Simulation summary

Experimentally, ScAg (Pm-3m) has a = 3.412 Å (experimental lattice constant quoted from earlier work).
Task: estimate the r2SCAN result for CsCl-type ScAg.
Answer: ρ_calc 6.345 g cm⁻³, average distance from each atom to its closest neighbor 2.962 angstrom, cell parameter a 3.420 angstrom and mean Sc-site bond distance (CN = 8) 2.962 angstrom

Q: What does r2SCAN give for monoclinic Y4SiO8 (C2/m) (at a pressure of 1.5 GPa)?
A: The ρ_calc is 4.832 g cm⁻³, the average distance from each atom to its closest neighbor is 2.021 angstrom and the mean distance between the Y site and its first-shell neighbors is 2.257 angstrom.

Q: What does PBE give for MnV2O6 (C2/m) (at 4 GPa)?
A: The ρ_calc is 4.252 g cm⁻³, the average distance from each atom to its closest neighbor is 1.767 angstrom, the d_min(V–first shell) is 1.704 angstrom, the distance from V to its farthest first-shell neighbor is 2.123 angstrom and the change in cell volume is -19.63 %.

Q: What does PBE+D3(BJ) give for In2SeS (P-6m2)?
A: The ρ_calc is 5.065 g cm⁻³, the average distance from each atom to its closest neighbor is 2.597 angstrom, the cell parameter a is 3.957 angstrom, the lattice parameter c is 16.47 angstrom and the mean In-site bond distance (CN = 4) is 2.647 angstrom.

Experimentally, GeSe (Pnma) has a density of 5.6 g/cm³ and a = 10.818, b = 3.833, c = 4.388 Å (powder XRD, on the paper's own axes).
Task: estimate the rev-vdW-DF2 result for orthorhombic germanium(II) selenide.
Answer: ρ_calc 5.337 g cm⁻³, average distance from each atom to its closest neighbor 2.584 angstrom, cell parameter a 11.07 angstrom, length of lattice vector b 3.897 angstrom, lattice parameter c 4.372 angstrom and d_min(Ge–any atom) 2.584 angstrom

Task: estimate the rev-vdW-DF2 result for WMoS4 (P-3m1).
Answer: ρ_calc 6.305 g cm⁻³, average distance from each atom to its closest neighbor 2.413 angstrom, cell parameter a 3.168 angstrom, lattice parameter c 24.72 angstrom and mean S-site bond distance (CN = 3) 2.413 angstrom

Q: What does r2SCAN give for monoclinic LuAlSi2O7 (C2/c)?
A: The ρ_calc is 4.944 g cm⁻³, the average distance from each atom to its closest neighbor is 1.695 angstrom, the cell parameter a is 9.784 angstrom, the length of lattice vector b is 8.462 angstrom, the lattice parameter c is 6.558 angstrom and the conventional unit cell angle β is 113.7 °.

Q: What does LDA give for Cr2MoO9 (P4/mmm)?
A: The ρ_calc is 3.962 g cm⁻³, the average distance from each atom to its closest neighbor is 1.799 angstrom, the cell parameter a is 3.646 angstrom, the lattice parameter c is 10.84 angstrom and the mean Cr-site bond distance (CN = 6) is 1.804 angstrom.